Simulation summary

At the r2SCAN+U level, ludwigite-type Cu2CoO2(BO3) shows a V/N of 9.2 A^3/atom.
According to r2SCAN+rVV10, ZrTiNb3In [P4mm] has a theoretical density of 7.73 g/cm^3, an energy above the convex hull of competing phases of 32 meV atom⁻¹, an E_coh of 5.77 eV atom⁻¹ and a D(E_F) of 1.06 per eV per atom.
According to DFT-r2SCAN, a (310)-oriented HfTiN surface [Cmmm] has a surface energy γ of 2.21 J m-2.
At the DFT-r2SCAN level, Mg2RuH4 [Cmcm] shows an enthalpy of formation of -0.40 eV atom⁻¹.
According to DFT-HSE06, Cd2TiNbO6 [R-3] has a calculated E_g^dir of 3.07 eV, a calculated band-gap energy (incl. SOC) of 3.00 eV and an energy above the convex hull of competing phases of 21 meV atom⁻¹.
At the DFT-r2SCAN level, Zn2TiGeN4 [Pc] shows a net spin moment of 0.00 μ_B/atom.
At the G0W0@HSE06 with spin-orbit coupling level, SrCaIn4Sb2As2 [P-3m1] (start: HSE06) shows a G0W0 class margin of 0.28 eV and a signed inversion gap at the G0W0 level (negative when bands are inverted) of 0.28 eV.
At the DFT-r2SCAN level, Ag6Cd3Sb4Se9S3 [R3] shows an enthalpy of formation of -0.34 eV atom⁻¹.
At the DFT-r2SCAN level, a (010)-oriented PdH surface [Pbam] shows a surface energy γ of 1.01 J m-2.
According to r2SCAN, from the optical spectrum, In3O4 [Fd-3m] has a Drude plasma energy ħω_p of 3.08 eV.
According to DFT-r2SCAN, a (111)-oriented alpha-PbO2 surface [Pbcn] has a surface energy γ of 0.89 J m-2.
According to r2SCAN+rVV10, In4GeTe5 [I4/m] has an imaginary part of the interband dielectric function averaged over 800–2500 nm of 24.9, a volume-normalized absorption cross-section of a small spherical particle in water, averaged over λ = 700–1350 nm of 9.2 μm² per μm³ and a volume-normalized absorption cross-section of a small spherical particle in water, averaged over λ = 400–700 nm of 11.3 μm² per μm³.
At the DFT-r2SCAN level, Mg3Zr9C2N10 [Cmmm] shows an enthalpy of formation of -1.67 eV atom⁻¹.
According to DFT-r2SCAN, the (111) surface of YNiSi2 [Cmcm] (no spin) has a WF of 4.19 eV.
At the PBE0 level, LuZnF5 [C2/c] shows an enthalpy of formation of -3.47 eV atom⁻¹.
According to DFT-r2SCAN, a (11-1)-oriented Zr2OsPtSb2 surface [P21/m] has a WF of 3.96 eV.
At the DFT-r2SCAN level, NaCaAg4 [F-43m] shows a ρ_ph(300 K) along the best-conducting direction (r2SCAN) of 9.65 micro-ohm cm, a resistivity anisotropy ρ_max/ρ_min (r2SCAN) of 1.00, a r2SCAN electron-phonon resistivity at 77 K in the Ziman approximation of 1.99 micro-ohm cm, a phonon-limited (1/ρ)(dρ/dT) at T = 300 K from r2SCAN of 0.345 % per K, a Drude mean free time of electrons at 300 K from the r2SCAN functional of 17.4 fs and a plasma energy ħω_p (r2SCAN) of 5.39 eV.
At the AMSET without the carriers' screening of phonons (r2SCAN's bands fitted to HSE06's, with spin-orbit coupling) level, Ag2ZnSiTe4 [I-4] (temperature: 300, bands: hse06, carriers: electrons, doping: 19) shows a S (AMSET, n_e = 10¹⁹ cm⁻³, T = 300 K) of -205 uV/K, an AMSET-calculated power factor (PF) at 300 K, maximised over electron concentration of 11.3 μW/(cm K²), an AMSET power factor at 300 K and optimal electron doping along the most favourable axis of 12.9 μW/(cm K²), a thermoelectric power factor (PF) anisotropy ratio, best/worst axis, with electron doping optimised for the best axis (AMSET, T = 300 K) of 1.6 and a peak n-type ZT at 300 K with an assumed lattice thermal conductivity of 0.28.
At the an optimally tuned hybrid with spin-orbit coupling level, Sc2WN4 [Fd-3m] shows a calculated band-gap energy of 1.76 eV.
According to r2SCAN+D4, Tm(OH)2Cl [Pnma] has a highest directional κ_L at 300 K (r2SCAN+vdW) of 8.6 W/m-K.
At the r2SCAN+rVV10 level, LiY3MgAs4 [P2/m] shows a theoretical density of 4.85 g/cm^3, an energy above the convex hull of competing phases of 26 meV atom⁻¹ and an E_coh of 4.68 eV atom⁻¹.
At the DFT-PBEsol level, Ta2CuC [P63/mmc] shows a net spin moment of 0.00 μ_B/atom.
According to revTPSS, VFe3 [Fm-3m] has a net spin moment of 1.24 μ_B/atom.
According to DFT-r2SCAN, Rb2PbZnS4 [I-42m] has a theoretical density of 4.38 g/cm^3, an energy above the convex hull of competing phases of 89 meV atom⁻¹ and an E_coh of 3.08 eV atom⁻¹.
At the DFT-r2SCAN level, MgCu5Cd4 [P4/m] shows a bandwidth of hyperbolic dispersion of 0.00 eV, a C*_ab of 12, a L* of 77, an a* of 11, a color coordinate b* of -5 and a minimum plasma frequency over polarization directions of 7.93 eV.
At the r2SCAN+U level, CuRhO2 [P63/mmc] shows an average sound velocity v_m of 2.83 km/s, a maximum sound velocity over all directions of 7.65 km/s, a minimum sound velocity over all directions of 1.81 km/s, a Z_ac (polycrystalline) of 41.2 MRayl and a Cahill's glass limit of the phonon thermal conductivity at 300 K of 1.02 W/m-K.
According to r2SCAN+U, the (110) surface of BaNiO2 [Cmcm] (no spin) has a surface energy γ of 0.76 J m-2.
At the DFT-r2SCAN level, MgTa2O6 [P42/mnm] shows a theoretical density of 7.81 g/cm^3, an energy above the convex hull of competing phases of 6 meV atom⁻¹ and an E_coh of 6.99 eV atom⁻¹.
According to DFT-r2SCAN, Ba2Ta5Nb10O32 [P1] has a theoretical density of 6.95 g/cm^3, an energy above the convex hull of competing phases of 0 meV atom⁻¹, an E_coh of 7.02 eV atom⁻¹ and a D(E_F) of 0.23 per eV per atom.
According to a thermal average over PBEsol's bands (fitted to HSE06's, with spin-orbit coupling), GaAlSb2 [P-4m2] (carriers: electrons) has an n-type conductivity effective mass from HSE06 bands of 0.192 m_0.
At the SCAN level, NaRuO2 [Fd-3m] shows a V/N of 10.6 A^3/atom. Experiment gives NaRuO2 (R-3m) a volume of 10.84 Å³/atom (diffraction).
At the r2SCAN+rVV10 level, AgAl3Sb2Te2 [Pmc21] shows a shear modulus μ of 22 GPa and a Young's modulus of 57 GPa.